Task: estimate the PBEsol result for SrRh2Zn in R-3m (remark: without LO-TO splitting).
Answer: maximum zone-center phonon frequency (no LO-TO splitting) 245 cm⁻¹

Q: What does PBEsol give for Ca4Zn in I4/mmm (remark: without LO-TO splitting)?
A: The maximum zone-center phonon frequency (no LO-TO splitting) is 178 cm⁻¹.

Task: estimate the PBEsol result for SrCaBiI in R3m (remark: without LO-TO splitting).
Answer: maximum zone-center phonon frequency (no LO-TO splitting) 169 cm⁻¹

Q: What does r2SCAN+D3(BJ) give for LaHBr2 in R3m (remark: without LO-TO splitting)?
A: The maximum zone-center phonon frequency (no LO-TO splitting) is 1011 cm⁻¹.

Q: What does r2SCAN give for zinc-blende magnesium telluride ([001]–[110] shear strain: +2.25%) (remark: without LO-TO splitting)?
A: The maximum zone-center phonon frequency (no LO-TO splitting) is 239 cm⁻¹.
In experiments on unstrained MgTe (phase not stated), the zone-centre TO phonon is 235 cm⁻¹ (300 K, Raman spectroscopy).

Q: What does r2SCAN give for PbCd5Se6 in R3 (remark: without LO-TO splitting)?
A: The maximum zone-center phonon frequency (no LO-TO splitting) is 191 cm⁻¹.

Task: estimate the r2SCAN result for alpha-quartz SiO2 in P3221 (at 4 GPa) (remark: without LO-TO splitting).
Answer: maximum zone-center phonon frequency (no LO-TO splitting) 1155 cm⁻¹
Measurements on SiO2 (P3221) at ambient pressure find a highest zone-centre phonon of 1157 cm⁻¹ (1.5 K, infrared reflectivity fit).

Task: estimate the PBEsol result for CoPtCu10 in C2/m (pressurized to 3 GPa) (remark: without LO-TO splitting).
Answer: maximum zone-center phonon frequency (no LO-TO splitting) 277 cm⁻¹

Task: estimate the SevenNet-0 (machine-learned potential) result for K2CdPbO4 in I-42m (remark: without LO-TO splitting).
Answer: maximum zone-center phonon frequency (no LO-TO splitting) 530 cm⁻¹

Q: What does PBEsol give for LuCo2Ge2 in I4/mmm (remark: without LO-TO splitting)?
A: The maximum zone-center phonon frequency (no LO-TO splitting) is 320 cm⁻¹.

Q: What does AM05 give for BaSrGa in F-43m (remark: without LO-TO splitting)?
A: The maximum zone-center phonon frequency (no LO-TO splitting) is 101 cm⁻¹.

Q: What does HSE06 give for VRh in P2/m (remark: without LO-TO splitting)?
A: The maximum zone-center phonon frequency (no LO-TO splitting) is 304 cm⁻¹.